DFT results

PmHg6Zn (Fm-3m)
functional: r2SCAN
mass density: 12.00 g/cm3
E_hull (compound itself excluded from the hull): 165 meV atom⁻¹
DOS at the Fermi level: 0.73 per eV per atom

P1 S1 Sc1 Zn1 (P63mc)
functional: r2SCAN+rVV10
mass density: 3.76 g/cm3
E_hull (compound itself excluded from the hull): 31 meV atom⁻¹
cohesive energy per atom: 4.44 eV per atom

rhombohedral potassium iodate
functional: r2SCAN
mean atomic volume: 17.9 A^3/atom
measured: KIO3 (P1): volume = 17.76 Å³/atom (diffraction)

B1 F1 S1 (P-3m1)
functional: rev-vdW-DF2
magnetic moment per atom: 0.00 Bohr magnetons per atom

RbMnCl3 (rubidium trichloromanganate) (Pm-3m)
functional: r2SCAN+U
formation energy: -1.92 eV per atom
measured: RbMnCl3 (hexagonal, hexagonal BaTiO3 type, P63/mmc): formation enthalpy = -224.7 kcal/mol (298 K, solution calorimetry)

Gd2 Ni1 Si2 (Amm2)
functional: r2SCAN
largest site-resolved magnetic moment: 7.23 Bohr magnetons
μ0M: 1.73 T
Fermi-level spin polarization magnitude: 34 %
energetic preference for ferromagnetism over the lowest-lying alternative ordering: 5 meV per magnetic atom

Nb13 Ti4 (I4/m)
functional: r2SCAN
formation energy: 0.03 eV per atom

Cu1 Ge1 Pm1 (P-6m2)
functional: r2SCAN
remark: 4f moments left out
magnetic moment per atom: 0.08 Bohr magnetons per atom

Br4 H2 Sc1 Y1 (Pm)
functional: G0W0@r2SCAN, before the exciton
calculated Eg (G0W0, no excitonic correction): 4.75 eV

ScFe2Ga (I4/mmm)
functional: r2SCAN
mean atomic volume: 14.8 A^3/atom

Bi1 Li2 O3 (C2)
functional: DD-r2SCANH with spin-orbit coupling
lowest direct band-to-band transition energy minus band gap in DD-r2SCANH: 0.18 eV

Co3Si4O12 (C2)
functional: r2SCAN+U
calculated direct gap Eg^dir: 1.29 eV

Cu1 Na1 O1 (I4/mmm)
functional: r2SCAN+rVV10
mass density: 3.88 g/cm3
E_hull (compound itself excluded from the hull): -37 meV atom⁻¹
cohesive energy per atom: 3.81 eV per atom

MnNi4Sn (F-43m)
functional: r2SCAN
formation energy: -0.10 eV per atom

F1 H1 Mg1 Ni1 O2 (P3m1)
functional: r2SCAN+U
mass density: 3.87 g/cm3

Ag1 Ba1 F4 (I4/mcm)
functional: r2SCAN+rVV10
current spin polarization along the optimal direction: 0.0 %
maximum altermagnetic splitting ΔE_max: 0.00 eV
mean altermagnetic band splitting: 0.000 eV
energy gain of the most stable altermagnetic configuration over the lowest non-altermagnetic one: -2.4 meV per magnetic atom

Ba2 Gd1 Mo1 O6 (C2/m)
functional: r2SCAN+U
magnetic moment per atom: 0.00 Bohr magnetons per atom

BeSiN2 (beryllium silicon nitride) (Pmc21)
functional: PBE
formation energy: -1.19 eV per atom

Ca12 Ga1 Ni6 (Im-3)
functional: r2SCAN
formation energy: -0.06 eV per atom

H6 Ti2 V1 (I4/mmm)
functional: r2SCAN
formation energy: -0.45 eV per atom

Li3TaO4 (trilithium tantalate) (P2/c)
functional: r2SCAN
mass density: 5.93 g/cm3
E_hull (compound itself excluded from the hull): -23 meV atom⁻¹
cohesive energy per atom: 5.71 eV per atom

Cu2 Li1 Se4 Ta1 (P-42m)
functional: r2SCAN
mass density: 5.23 g/cm3
E_hull (compound itself excluded from the hull): 0 meV atom⁻¹
cohesive energy per atom: 4.22 eV per atom

B6 Be1 Na1 (R-3m)
functional: PBE
formation energy: 0.21 eV per atom

Al1 Ni1 Sc3 Si4 (Cmmm)
functional: r2SCAN
mean atomic volume: 16.8 A^3/atom

I4 Pb1 Sr1 (Imma)
functional: r2SCAN+rVV10
formation energy: -1.32 eV per atom

F6 Mn1 Tc1 (R-3)
functional: r2SCAN+U
mean atomic volume: 14.1 A^3/atom

Fe1 O6 Sn1 Sr2 (I4/m)
functional: r2SCAN+U
mass density: 5.96 g/cm3
E_hull (compound itself excluded from the hull): 52 meV atom⁻¹
DOS at the Fermi level: 0.03 per eV per atom

B3 Os3 W4 (P63mc), NM calculation
functional: r2SCAN
formation energy: -0.15 eV per atom

Li4Pd3O8 (P4332), no spin
functional: r2SCAN
calculated band gap Eg: 1.32 eV

Lu2Ge2O7 (P41212)
functional: r2SCAN
mean atomic volume: 12.6 A^3/atom
measured: volume = 12.43 Å³/atom (diffraction)

OsSiSe (P21/c)
functional: r2SCAN
magnetic moment per atom: 0.00 Bohr magnetons per atom

Ti3Sn (Cmcm), no spin
functional: r2SCAN
formation energy: -0.33 eV per atom